Simulation summary

monoclinic Cu<sub>2</sub>Ta<sub>4</sub>O<sub>11</sub> (space group C2/c, monoclinic); the study of doping limits (r2SCAN, against HSE06's band edges); n-type doping limit below the conduction-band bottom 2.02 eV; p-type doping limit above the valence-band top 0.60 eV
rhombohedral Y<sub>4</sub>Mg<sub>3</sub>In (space group R-3m, rhombohedral); r²SCAN; surface energy of the lowest termination of the easiest face 0.95 J/m²; work function of the lowest termination of the easiest face 3.47 eV
rhombohedral HfZrCN (10-14) (space group R3m, rhombohedral); r²SCAN; surface energy 1.67 J/m2
VWAsP (space group Pmn21); r2SCAN+rVV10; magnetic moment 0.00 μB/atom
orthorhombic Sr<sub>2</sub>AgZn (space group Amm2, orthorhombic); r²SCAN; magnetic moment 0.00 μB/atom
trigonal BiAlTeO<sub>6</sub> (0001) (space group P-31c, trigonal); r2SCAN+rVV10 (remark: may be polar); surface energy 2.55 J/m2
cubic ThRh<sub>3</sub>B (space group Pm-3m, cubic); r²SCAN; density 11.92 g/cm³; energy above competing phases -30 meV/atom; cohesive energy 6.62 eV/atom; states at Fermi level 0.08 per eV per atom
BaSiO3 (space group C2/c); r²SCAN; electronic permittivity 2.70; lowest optical vibration at Γ 65 cm⁻¹; highest vibration at Γ, with the longitudinal shift 1118 cm⁻¹
trigonal ordered CdTe<sub>0.8</sub>Se<sub>0.2</sub> (space group P3m1, trigonal); r2SCANh; calculated band gap 1.28 eV [observed: CdTe0.8Se0.2 (alloy, F-43m): band gap 1.43 eV (photoluminescence)]
tetragonal CaTiO<sub>3</sub> perovskite; HSE; formation energy -3.26 eV/atom [observed: CaTiO3 (Pnma): formation enthalpy -1661 kJ/mol, or -3.442 eV/atom (298 K, Kubaschewski's thermochemical tables)]
monoclinic Mg<sub>16</sub>Ga<sub>8</sub>AsP<sub>7</sub>N<sub>32</sub> (110) (space group Cm, monoclinic); r²SCAN; surface energy 1.47 J/m2
orthorhombic Cu<sub>2</sub>GeSe<sub>2</sub>S (100) (space group Imm2, orthorhombic); r²SCAN; work function 5.34 eV
monoclinic As<sub>2</sub>TeSe<sub>2</sub> (010) (space group P2<sub>1</sub>/c, monoclinic); RPBE; adsorption energy of C by RPBE 3.73 eV
monoclinic Sr<sub>3</sub>Al<sub>2</sub>P<sub>4</sub> (space group C2/c, monoclinic); HSE; calculated least direct gap 1.95 eV
CaSn(BO3)2 (space group R-3); HSE; magnetic moment 0.00 μB/atom
rhombohedral ZrNb<sub>3</sub>C<sub>4</sub> (space group R-3m, rhombohedral); r²SCAN; shear modulus 206 GPa; Young's modulus 499 GPa
orthorhombic HfNbC (space group Pmn2<sub>1</sub>, orthorhombic), Lu in dilute solid solution; r²SCAN; heat of solution of Lu on Hf's site 0.44 eV; heat of solution of Lu on Hf's site at saturation 0.44 eV; change of volume by one atom of Lu on Hf's site 3.4 Å³
ZrRhGe (space group Pnma); r²SCAN; formation energy -1.00 eV/atom
orthorhombic Mg<sub>6</sub>Ge<sub>2</sub>Si (space group Immm, orthorhombic); r²SCAN; density 2.75 g/cm³; energy above competing phases 0 meV/atom; cohesive energy 2.82 eV/atom
beta-PrZnPO (0001) (space group R-3m, rhombohedral); RPBE; adsorption energy of H by RPBE 1.43 eV
cubic Na<sub>3</sub>SbSe<sub>3</sub> (space group P2<sub>1</sub>3, cubic); r2SCAN+rVV10; density 4.00 g/cm³; energy above competing phases -21 meV/atom; cohesive energy 3.03 eV/atom
tetragonal Ni<sub>47</sub>PtCu<sub>16</sub> (space group I4/mmm, tetragonal); r²SCAN; formation energy 0.05 eV/atom
In3Al8BiP12 (space group P1), carriers: holes; HSE; hole mass in HSE06, in the lightest direction 0.28 mₑ; hole mass in HSE06, in the heaviest direction 2.26 mₑ; assured density-of-states mass of the holes in HSE06 0.68 mₑ; complexity factor of the holes in HSE06 1.7; assured complexity factor of the holes in HSE06 1.4; least vertical distance from the holes' band to the next, near its edge, in HSE06 1.35 eV
triclinic Ga<sub>7</sub>OsTa<sub>8</sub>F<sub>48</sub> (space group P1, triclinic); r²SCAN; bulk modulus 10 GPa